compound; symmetry; case; theory; remark; result; lab value
Au3I2ClBr6; C2/m, no. 12; -; PBEsol; -; bulk elastic modulus 24 GPa; -
ZrTaNi2Si4; P4mm, no. 99; -; PBEsol; -; "average DOS within approximately ±0.2 eV of the Fermi level 0.704 states/eV per atom; spin polarisation in the vicinity of the Fermi level -0.16 %; largest on-site spin moment 0.073 μB"; -
TeAsBr; P3m1, no. 156; -; HSE06+D3; -; "calculated minimum direct band gap 1.581 eV; reciprocal of the direction-averaged inverse hole effective mass 0.688 m_0"; -
ZrGeSi4N8; I-4, no. 82; -; GFN1-xTB (tight binding); doubtful: the cell is unstable against strain in DFT; "C44 76.07 GPa; ν_VRH 0.368; polycrystalline longitudinal sound velocity 7.753 km/s; transverse wave speed cT in a polycrystalline solid 3.543 km/s; θD^el 531.1 K"; -
CaZrTi2O7; C2, no. 5; -; HSE06; -; "length of lattice vector a 6.681 Å; lattice parameter b 9.135 Å; c 5.157 Å; ρ_calc 3.643 g/cc; average nearest-neighbor distance ⟨dNN⟩ 1.881 Å; conventional unit-cell parameter β 100.9 deg"; -
MoPb2S4Se2; P-3m1; -; r²SCAN+rVV10; doubtful; average DOS within approximately ±0.2 eV of the Fermi level 0.484 states/eV per atom; -
Ca4S3; R-3m; -; LDA; doubtful: it includes the strain energy of another functional's geometry; heat of formation -1.96 eV atom⁻¹; -
InGaZnO4 (indium gallium zinc oxide); R3m, no. 160; (11-20) plane strained biaxially by +3%; BLYP; -; calculated minimum direct band gap 0.727 eV; unstrained InGaZnO4 (R-3m): band gap 3.27 eV (powder, optical gap)